First-principles data

YAB (YAB) by revPBE+D3 -> isotropic shear modulus 86.2 GPa, isotropic modulus of elasticity E 225 GPa, effective isotropic Poisson ratio 0.306, C11 396 GPa, C12 198 GPa, C13 93.5 GPa; vs measured: C11 = 404.7 GPa (295 K, ultrasonic pulse-echo), C12 = 211.4 GPa (295 K, ultrasonic pulse-echo), C13 = 97.5 GPa (295 K, ultrasonic pulse-echo)
perovskite sodium manganese trifluoride by SCAN -> isotropic shear modulus 29.4 GPa, isotropic modulus of elasticity E 77.6 GPa, effective isotropic Poisson ratio 0.318, C11 133 GPa, C12 46.8 GPa, C13 59.4 GPa
cubic CeB₆ (cerium hexaboride) (space group Pm-3m, #221) by LDA -> isotropic shear modulus 128 GPa, isotropic modulus of elasticity E 314 GPa, effective isotropic Poisson ratio 0.222, C11 525 GPa, C12 19.6 GPa, C13 19.6 GPa; vs measured: C11 = 472 GPa (experiment of Nakamura et al. 1994), C12 = 19 GPa (CsCl-type)
orthorhombic BaSO₄ (barium sulfate) (space group Pnma, #62) by r2SCAN+D3 -> isotropic shear modulus 21.9 GPa, isotropic modulus of elasticity E 58.7 GPa, effective isotropic Poisson ratio 0.341, C11 102 GPa, C12 55.7 GPa, C13 35.7 GPa; vs measured: shear modulus = 23.8 GPa (barite, isotropic polycrystal average), Young's modulus = 57.8 GPa (barite, polycrystal, natural massive barite), Poisson's ratio = 0.31 (barite, isotropic polycrystalline average)
cubic Bi₁₂GeO₂₀ (space group I23, #197) by vdW-DF-cx -> isotropic shear modulus 35.4 GPa, isotropic modulus of elasticity E 89.7 GPa, effective isotropic Poisson ratio 0.265, C11 131 GPa, C12 30.3 GPa, C13 30.3 GPa; vs measured: shear modulus = 32 GPa, Young's modulus = 82 GPa, Poisson's ratio = 0.28, C11 = 125 GPa (cubic, single crystal, 298 K), C12 = 30.5 GPa (single crystal, constant electric field)
hexagonal CuH (copper hydride) (space group P6₃mc, #186) by r2SCAN+rVV10 -> isotropic shear modulus 37.2 GPa, isotropic modulus of elasticity E 101 GPa, effective isotropic Poisson ratio 0.363, C11 172 GPa, C12 99.4 GPa, C13 98.6 GPa
chalcopyrite CdGeAs2 (space group I-42d) by rVV10 -> isotropic shear modulus 24.8 GPa, isotropic modulus of elasticity E 64.0 GPa, effective isotropic Poisson ratio 0.292, C11 75.5 GPa, C12 39.7 GPa, C13 41.1 GPa; vs measured: shear modulus = 28 GPa, Young's modulus = 76.2 GPa, Poisson's ratio = 0.32, C11 = 98 GPa (single crystal), C12 = 60.5 GPa (single crystal), C13 = 59.6 GPa (single crystal)
C11b tungsten disilicide by rVV10 -> isotropic shear modulus 186 GPa, isotropic modulus of elasticity E 430 GPa, effective isotropic Poisson ratio 0.159, C11 406 GPa, C12 110 GPa, C13 87.7 GPa; vs measured: shear modulus = 204 GPa, Young's modulus = 468 GPa, Poisson's ratio = 0.14, C11 = 442.8 GPa, C12 = 121.7 GPa, C13 = 81 GPa
BaFeSi4O10 (space group P4/ncc) by LAK -> isotropic shear modulus 30.3 GPa, isotropic modulus of elasticity E 82.0 GPa, effective isotropic Poisson ratio 0.351, C11 178 GPa, C12 97.9 GPa, C13 61.5 GPa
alunite (KAl₃(SO₄)₂(OH)₆) by r2SCAN -> isotropic shear modulus 53.2 GPa, isotropic modulus of elasticity E 125 GPa, effective isotropic Poisson ratio 0.179, C11 194 GPa, C12 49.2 GPa, C13 25.9 GPa
rutile germanium dioxide (space group P4₂/mnm, #136) by vdW-DF3-opt2 -> isotropic shear modulus 128 GPa, isotropic modulus of elasticity E 322 GPa, effective isotropic Poisson ratio 0.258, C11 280 GPa, C12 171 GPa, C13 159 GPa; vs measured: shear modulus = 150 GPa (tetragonal, isotropic average), Young's modulus = 378 GPa (tetragonal, isotropic average), Poisson's ratio = 0.26 (tetragonal, isotropic average), C11 = 337.2 GPa (single crystal, ultrasonics), C12 = 188.2 GPa (rutile structure, 298 K), C13 = 187.4 GPa (single crystal, ultrasonics)
CsCl-type TiFe by revPBE+D3 -> isotropic shear modulus 114 GPa, isotropic modulus of elasticity E 291 GPa, effective isotropic Poisson ratio 0.273, C11 427 GPa, C12 106 GPa, C13 106 GPa; vs measured: C11 = 310 GPa (B2 (CsCl type), ultrasonic resonance and velocity), C12 = 86 GPa (B2 (CsCl type), ultrasonic resonance and velocity)
cadmium chromium selenide spinel by r2SCAN+rVV10 -> isotropic shear modulus 27.3 GPa, isotropic modulus of elasticity E 73.3 GPa, effective isotropic Poisson ratio 0.340, C11 99.3 GPa, C12 65.0 GPa, C13 65.0 GPa
fcc strontium by MS2 -> isotropic shear modulus 6.50 GPa, isotropic modulus of elasticity E 16.6 GPa, effective isotropic Poisson ratio 0.277, C11 16.1 GPa, C12 10.6 GPa, C13 10.6 GPa; vs measured: shear modulus = 6.03 GPa (α (A1), 298 K), Young's modulus = 15.6 GPa, Poisson's ratio = 0.28 (fcc, polycrystal), C11 = 17 GPa (from measured phonon spectra), C12 = 9.9 GPa (single crystal, 298 K)
rock-salt sodium iodide by PBE -> isotropic shear modulus 8.37 GPa, isotropic modulus of elasticity E 21.2 GPa, effective isotropic Poisson ratio 0.267, C11 29.6 GPa, C12 7.9 GPa, C13 7.9 GPa; vs measured: shear modulus = 8.6 GPa (rock salt, single crystal, 295 K, Hill average of single-crystal constants, ultrasonic pulse), Young's modulus = 22 GPa, Poisson's ratio = 0.27 (polycrystal, 298 K), C11 = 30.3 GPa (NaCl type, single crystal, 298 K), C12 = 9 GPa (cubic, single crystal, 298 K)
B1 rubidium chloride by PBEsol -> isotropic shear modulus 8.38 GPa, isotropic modulus of elasticity E 21.5 GPa, effective isotropic Poisson ratio 0.283, C11 38.8 GPa, C12 5.4 GPa, C13 5.4 GPa; vs measured: shear modulus = 7.64 GPa (rock salt, 300 K, Hill average of single-crystal elastic constants, ultrasonic pulse), Young's modulus = 19 GPa (polycrystal, 298 K), Poisson's ratio = 0.299 (rock salt, 298 K, Hill average from single-crystal stiffnesses, ultrasonic pulse), C11 = 36.24 GPa (cubic, single crystal, 300 K), C12 = 6.153 GPa (NaCl type, single crystal, 298 K)
MnB4 (space group P21/c) by r2SCAN+D3 -> isotropic shear modulus 269 GPa, isotropic modulus of elasticity E 615 GPa, effective isotropic Poisson ratio 0.142, C11 566 GPa, C12 84.7 GPa, C13 112 GPa
BaCrO4 (space group Pnma) by rev-vdW-DF2 -> isotropic shear modulus 12.6 GPa, isotropic modulus of elasticity E 35.0 GPa, effective isotropic Poisson ratio 0.392, C11 90.4 GPa, C12 48.3 GPa, C13 38.2 GPa
zinc-blende boron phosphide by BEEF-vdW -> isotropic shear modulus 165 GPa, isotropic modulus of elasticity E 368 GPa, effective isotropic Poisson ratio 0.119, C11 342 GPa, C12 70.5 GPa, C13 70.5 GPa; vs measured: shear modulus = 136 GPa, Young's modulus = 324 GPa, Poisson's ratio = 0.19, C11 = 315 GPa (zincblende), C12 = 100 GPa (zincblende, 298 K, Brillouin scattering)
wurtzite ZnS (space group P63mc) by r2SCAN -> isotropic shear modulus 34.8 GPa, isotropic modulus of elasticity E 90.9 GPa, effective isotropic Poisson ratio 0.306, C11 127 GPa, C12 58.7 GPa, C13 45.5 GPa; vs measured: shear modulus = 33.3 GPa (single crystal), Young's modulus = 87.3 GPa (single crystal), Poisson's ratio = 0.31 (single crystal), C11 = 124 GPa (wurtzite (2H), single crystal, 298 K), C12 = 59 GPa (single crystal, ultrasonic), C13 = 45 GPa (single crystal, ultrasonic)
antiferroelectric orthorhombic lead hafnate by revPBE+D3 -> isotropic shear modulus 74.7 GPa, isotropic modulus of elasticity E 188 GPa, effective isotropic Poisson ratio 0.256, C11 205 GPa, C12 85.8 GPa, C13 56.8 GPa
coloradoite (mercury telluride) by PBE -> isotropic shear modulus 13.1 GPa, isotropic modulus of elasticity E 34.9 GPa, effective isotropic Poisson ratio 0.330, C11 44.0 GPa, C12 29.3 GPa, C13 29.3 GPa; vs measured: shear modulus = 14.6 GPa (290 K, Hill average from single-crystal stiffnesses), Young's modulus = 39.4 GPa (290 K, Hill average from single-crystal stiffnesses), Poisson's ratio = 0.35 (290 K, Hill average from single-crystal stiffnesses), C11 = 54.8 GPa (zincblende, 290 K), C12 = 38.1 GPa (zincblende, 290 K)
PbCrO4 (space group P21/c) by MS2 -> isotropic shear modulus 21.0 GPa, isotropic modulus of elasticity E 54.9 GPa, effective isotropic Poisson ratio 0.304, C11 107 GPa, C12 18.8 GPa, C13 32.1 GPa
rock-salt yttrium antimonide (space group Fm-3m, #225) by PBE+D3 -> isotropic shear modulus 38.2 GPa, isotropic modulus of elasticity E 95.9 GPa, effective isotropic Poisson ratio 0.256, C11 167 GPa, C12 14.8 GPa, C13 14.8 GPa